First-principles data

Au1 In1 Mg2 (#65) was studied in LDA, where its volume equals 19 Å³ per atom.
Within SevenNet-0 (machine-learned potential), Ge6 S5 Te1 (#12) (remark: doubtful: it relaxed to a cell whose proportions differ from the given one's by over 8%) is found to have a volume of 23 Å³ per atom.
Within r2SCAN, ordered Mg0.5Hg0.5S (#26) is found to have a volume of 24 Å³ per atom.
Within PBEsol+SOC, F6 I1 Na1 (#148) is found to have a volume of 19 Å³ per atom.
Experimentally, RuAl (Pm-3m) has a volume of 13.39 Å³/atom (diffraction). RuAl (P4/mmm) was studied in r²SCAN+SOC, where its volume equals 13 Å³ per atom.
ordered Mg0.4Zn0.6O (#8) was studied in BEEF-vdW, where its volume equals 12 Å³ per atom.
As4 Ge1 Mg2 Pb1 (#82) was studied in BLYP, where its volume equals 30 Å³ per atom.
Cd2ZnSSe2 (P3m1) was studied in Stillinger-Weber (force field), where its volume equals 25 Å³ per atom.
Within r²SCAN-L, PtSiP2 (P-4m2) is found to have a volume of 18 Å³ per atom.
As4 Be1 Hg1 Sn2 (#82) was studied in r2SCAN, where its volume equals 25 Å³ per atom.
Hg4S3Se (Pmm2) was studied in PET-MAD-S 1.6 (machine-learned potential), where its volume equals 27 Å³ per atom.
Within GFN1-xTB (tight binding), As3 Ga2 In2 Sb1 (#156) (biaxially strained by -1% in the (0001) plane) is found to have a volume of 26 Å³ per atom.
Within MACE-MPA-0 (machine-learned potential), Cu3 Ir2 Pt1 (#187) (biaxially strained by +1.5% in the (0001) plane) is found to have a volume of 14 Å³ per atom.
Within r2SCAN, Ag1 In1 Se4 Sn1 (#82) is found to have a volume of 29 Å³ per atom.
In experiments on unstrained PbTiO3 (P4mm), the volume is 12.67 Å³/atom (158 K, diffraction). tetragonal PbTiO3 (P4mm) (-2.4% uniaxial strain along [100]) was studied in MS-B86bl, where its volume equals 14 Å³ per atom.
Within r2SCAN, Hg2 Mn1 S2 Se2 Zn1 (#1) (biaxially strained by +1.5% in the (001) plane) is found to have a volume of 25 Å³ per atom.
Within SG4, As2 Ga1 In1 O8 (#2) is found to have a volume of 10 Å³ per atom.
As measured, O2 Ti1 (P42/mnm) has a volume of 10.41 Å³/atom (diffraction). O2 Ti1 (#12) was studied in PET-OMat-S (machine-learned potential), where its volume equals 12 Å³ per atom.
Within MACE-MPA-0 (machine-learned potential), Mo1 P1 Rh1 (#189) is found to have a volume of 14 Å³ per atom.
Cd3Mg2STe4 (R3m) was studied in r²SCAN+rVV10, where its volume equals 32 Å³ per atom.
Within PBEsol, Au1 Hf5 (#123) is found to have a volume of 21 Å³ per atom.
Within r2SCAN, Hg6 S2 Se1 Te3 (#1) is found to have a volume of 31 Å³ per atom.
In experiments on ZrO2 (P21/c) at ambient pressure, the volume is 11.73 Å³/atom (298 K, diffraction). m-ZrO2 (10 GPa) was studied in rigid-ion Morse (force field), where its volume equals 11 Å³ per atom.
Pb1 Sn1 Te2 (#160) (under uniaxial strain of -2.4% in the [1-100] direction) was studied in HISS, where its volume equals 35 Å³ per atom.